Compound; Space group; System; measured; Functional; Volume [Å³ per atom]
Cs2SiS3; C2/m; -; -; PET-MAD-S 1.6 (machine-learned potential); 33.7
Sn2Ge3C; Cm; -; -; DFT-PBEsol; 21.9
β-SeSn; Cmcm, No. 63; +2% [001] uniaxial strain; unstrained SeSn (Fm-3m): volume = 27.27 Å³/atom (diffraction); rev-vdW-DF2; 27.0
Au2InLaO4; C2/m, No. 12; -; -; DFT-HSE06; 17.1
FeI3Rb; P63/mmc, No. 194; parallel magnetic moments; -; DFT-PBEsol; 35.4
Br4InOW; C2/m, No. 12; -; -; rev-vdW-DF2; 25.8
Au2InNi2Pd; P3m1, No. 156; -; -; SevenNet-l3i5 (machine-learned potential); 15.9
HgNiC4N4S4; I-4; -; -; MACE-MPA-0 (machine-learned potential); 23.3